DFT results

Crystal & Symmetry & Case & Theory & Remark & Cell volume per atom [Å^3/atom] & experiment \\
\hline
In$_{2}$GaAlS$_{6}$ & No. 8 & - & DFT-PBEsol & - & 21.8 & - \\
ordered Ge$_{0.5}$Si$_{0.5}$O$_{2}$ & No. 65 & +2% uniaxial deformation along [100] & DFT-PBE & - & 9.0 & - \\
TaNb$_{2}$WO$_{8}$ & No. 35 & - & SevenNet-l3i5 (machine-learned potential) & doubtful: it relaxed to a cell whose proportions differ from the given one's by over 8% & 12.4 & - \\
BeCdNF & No. 156 & 5 GPa & CHGNet 0.3.0 (machine-learned potential) & - & 13.7 & - \\
ordered AlAs$_{0.5}$Sb$_{0.5}$ & No. 160 & +2% uniaxial deformation along [11-20] & DFT-PBE & - & 27.1 & - \\
Cd$_{4}$Zn$_{2}$S$_{3}$Se$_{3}$ & No. 156 & biaxially strained by +1.5% in the (0001) plane & PET-OMAD-S (machine-learned potential) & - & 24.9 & - \\
HfTi3S8 & I-42m & - & PET-OMat-S (machine-learned potential) & - & 19.2 & - \\
A15 Nb$_{3}$Au & - & -2% uniaxial deformation along [111] & DFT-r2SCAN & - & 17.6 & unstrained Nb3Au (Pm-3n): volume 17.73 Å³/atom (diffraction) \\
Fe$_{4}$Co$_{3}$Pd & No. 229 & - & DFT-PBEsol & - & 11.7 & - \\
delafossite AgAlO$_{2}$ & No. 166 & - & PET-OMat-S (machine-learned potential) & - & 11.4 & AgAlO2 (P63/mmc): volume 11.09 Å³/atom (diffraction) \\
CuBr & Fm-3m & - & DFT-PBEsol & - & 18.2 & CuBr (F-43m): volume 23.09 Å³/atom (diffraction) \\
ordered Sn$_{0.25}$Si$_{0.25}$Ge$_{0.5}$ & No. 160 & biaxially strained by -1% in the (10-10) plane & PET-OMat-S (machine-learned potential) & - & 25.5 & - \\
VO$_{2}$ & No. 225 & 6 GPa & MACE-MPA-0 (machine-learned potential) & - & 9.0 & VO2 (P21/c) at ambient pressure: volume 9.79 Å³/atom (diffraction) \\
cubic BaSnO3 & Pm-3m & - & MS2 & - & 14.1 & volume 13.87 Å³/atom (diffraction) \\
KLiTa$_{2}$O$_{6}$ & No. 146 & 3 GPa & revPBE & - & 12.5 & - \\
ordered InP$_{0.4}$As$_{0.6}$ & No. 44 & biaxially strained by -0.75% in the (010) plane & DFT-PBEsol & - & 26.7 & - \\
WSnTe4 & P3m1 & - & DFT (LDA) & - & 26.7 & - \\
TlReS$_{4}$ & No. 141 & 2 GPa & revTPSS & - & 27.5 & - \\
WMoSe$_{3}$Te & No. 156 & - & rev-vdW-DF2 & - & 21.7 & - \\
γ-VH2 & Fm-3m & - & DFT-PBEsol & - & 6.0 & volume 6.49 Å³/atom (diffraction) \\
TiSiO$_{4}$ & No. 65 & 5 GPa & DFT-PBEsol & - & 8.9 & - \\
PbSnAs$_{2}$ & No. 160 & 1 GPa & DFT (LDA) & - & 31.5 & - \\
CdHgTe2 & P3m1 & at 2 GPa & DFT-PBE & - & 34.5 & - \\
Ti$_{3}$SeS$_{2}$ & No. 8 & -1.6% uniaxial deformation along [100] & CHGNet 0.3.0 (machine-learned potential) & - & 15.7 & - \\
MgZn$_{2}$Te$_{3}$ & No. 156 & biaxially strained by -0.8% in the (11-20) plane & PET-OMat-S (machine-learned potential) & - & 30.9 & - \\
Cd$_{3}$BiPAs$_{2}$ & No. 187 & - & DFT (LDA) & - & 28.6 & - \\
InGa2Sb3 & I-4m2 & +1.2% biaxial strain in the (100) plane & DFT-r2SCAN & - & 31.5 & - \\
Ga$_{4}$PN$_{3}$ & No. 215 & - & GFN1-xTB (tight binding) & - & 15.2 & - \\
HgS & No. 186 & 12 GPa & PET-MAD-S 1.6 (machine-learned potential) & - & 22.4 & HgS (F-43m) at ambient pressure: volume 25.05 Å³/atom (diffraction) \\
w-InN & - & biaxially strained by -0.75% in the (11-20) plane & GFN1-xTB (tight binding) & - & 17.3 & unstrained InN (P63mc): volume 15.39 Å³/atom (diffraction) \\
GaAl$_{5}$P$_{3}$As$_{3}$ & No. 156 & - & DFT (LDA) & - & 21.1 & - \\
3R-MoSe$_{2}$ & - & biaxially strained by -1.5% in the (0001) plane & DFT (LDA) & - & 19.0 & - \\